Calculated properties

Formula	Symmetry	Case	Functional	Remark	Result	experiment
MgSc2ZrO	P4/mmm	-	AM05	-	density of states within about 0.4 eV of the Fermi level 0.647 states/eV per atom	-
GeTe2	P-3m1	-	HSE06	-	density of states within about 0.4 eV of the Fermi level 0.519 states/eV per atom	-
Ti6Mn4FeRu	I4/mmm	-	r2SCAN	doubtful	density of states within about 0.4 eV of the Fermi level 0.716 states/eV per atom; spin polarisation near the Fermi level -55.02 %; shear modulus (Hill average) 80.86 GPa; Young's modulus (Hill average) 187.6 GPa; highest zone-centre vibration of the computed cell 303.8 cm⁻¹; largest spin moment on one atom 2.054 μB	-
Sr4BiMoH4	Cmmm	-	HSE06	-	density of states within about 0.4 eV of the Fermi level 0.143 states/eV per atom; spin polarisation near the Fermi level 31.03 %; shear modulus (Hill average) 15.33 GPa; Young's modulus (Hill average) 39.68 GPa; highest zone-centre vibration of the computed cell 984.3 cm⁻¹; largest spin moment on one atom 4.466 μB	-
La2NiZnC	P4/mmm	-	HSEsol+SOC	-	density of states within about 0.4 eV of the Fermi level 0.644 states/eV per atom	-
LuMn2Ge2	Fmmm	-	r2SCAN-L	-	density of states within about 0.4 eV of the Fermi level 0.501 states/eV per atom; spin polarisation near the Fermi level -19.53 %; largest spin moment on one atom 2.196 μB	LuMn2Ge2 (I4/mmm): ordered moment 2.32 μB (polycrystal, for Mn, 2 K, neutron powder diffraction)
SrCa3Ni4C4	I-42m	-	revTPSS	-	density of states within about 0.4 eV of the Fermi level 0.436 states/eV per atom	-
Ba4Mg3ZnAl2	Cm	-	PBEsol	-	density of states within about 0.4 eV of the Fermi level 0.780 states/eV per atom; shear modulus (Hill average) 11.90 GPa; Young's modulus (Hill average) 30.47 GPa; highest zone-centre vibration of the computed cell 280.1 cm⁻¹; energy of mixing from Ba2Zn2Al and Ba2Mg2Al in the Immm structure 8.526 meV/atom; Poisson's ratio (Hill average) 0.281	-
HfGeSe4	I4_1/a	under uniaxial strain of +2.4% in the [100] direction	HSE06	-	density of states within about 0.4 eV of the Fermi level 0.135 states/eV per atom; energy relative to the unstrained cell 4.762 meV/atom; uniaxial stress, positive in tension 2.815 GPa	-
AlB2-type YB2	P6/mmm	-	rev-vdW-DF2	-	density of states within about 0.4 eV of the Fermi level 0.345 states/eV per atom	-
CoGe2	Cmce	shear strain of +3.6% between the [001] and [100] directions	r2SCAN+rVV10	-	density of states within about 0.4 eV of the Fermi level 0.388 states/eV per atom; energy relative to the unstrained cell 4.238 meV/atom; shear stress 2.706 GPa	-
PrMn2Si2	I4/mmm	-	PBEsol+SOC	-	density of states within about 0.4 eV of the Fermi level 1.639 states/eV per atom; largest spin moment on one atom 1.645 μB; largest orbital moment on one atom, in size 1.412 μB	-